DFT results

At the MACE-MPA-0 (machine-learned potential) level, ZrMoN2 in P-3m1, No. 164 shows a Hill-averaged shear modulus GH of 110.1 GPa, an E_VRH of 291.2 GPa, an elastic modulus C11 of 376.3 GPa, an elastic modulus C12 of 178.9 GPa, an elastic modulus C13 of 224.7 GPa and an elastic modulus C33 of 501.3 GPa. At the r2SCAN+rVV10 level, CdPbSe2 in P4mm shows an electronic density of states near the Fermi level (within about 0.2 eV) of 0.116 states/eV per atom. According to PBE, HfN in P63/mmc (-2% biaxial strain in the (0001) plane) has an average volume per atom of 11.3 Å³/atom. When unstrained HfN (Fm-3m) is measured, the volume is 11.53 Å³/atom (diffraction). At the GW (G₀W₀@PBE) level, TiZrO4 in Cmmm (at 5 GPa) shows a calculated bandgap energy of 3.67 eV. Experiment gives TiZrO4 (alloy, Pbcn) at ambient pressure a band gap of 3.65 eV (diffuse reflectance at room temperature). According to PBE, Ni2InSb in Fm-3m, No. 225 (at 4 GPa) has an electronic density of states near the Fermi level (within about 0.2 eV) of 0.496 states/eV per atom and a Fermi-surface average of vF of 4.683 10⁵ m/s. At the r2SCAN+D3(BJ) level, ordered As2Se0.5S0.5 in Pc, No. 7 (at 1 GPa) shows a length of lattice vector a of 6.348 Å, a lattice constant b of 10.61 Å, a cell length c of 3.861 Å, a ρ_calc of 5.302 g/cm^3, an average nearest-neighbor distance ⟨dNN⟩ of 2.354 Å and a minimum first-shell distance around S of 2.228 Å. At the r2SCAN level, HfVN2 in P4/mmm, No. 123 (no spin) shows an average volume per atom of 10.3 Å³/atom. At the PBEsol level, ordered Sc0.25In0.25Al0.5N in P3m1, No. 156 shows a bulk elastic modulus of 165 GPa. According to PBE, NiAs-type MoN in P63/mmc has a bulk elastic modulus of 339 GPa. In experiments on MoN (P63mc), the bulk modulus is 345 GPa (powder, synchrotron X-ray diffraction in a diamond anvil cell). At the PBE+D3(BJ) level, ordered InTe0.25Se0.5S0.25 in P3m1, No. 156 (remark: without LO-TO splitting) shows an ω_max(Γ) of 246 cm-1. At the PBEsol level, cubic KTO (+1.6% biaxial strain in the (001) plane, other dimensions held) (remark: without LO-TO splitting) shows an ω_max(Γ) of 517 cm-1. In the lab, unstrained KTaO3 (cubic perovskite, Pm-3m) shows a highest zone-centre phonon of 838 cm⁻¹ (232 K, infrared reflectance). At the PBEsol level, ordered Si0.125Ge0.875 in Pmm2, No. 25 (+2% biaxial strain in the (100) plane) shows a calculated bandgap energy of 0.00 eV.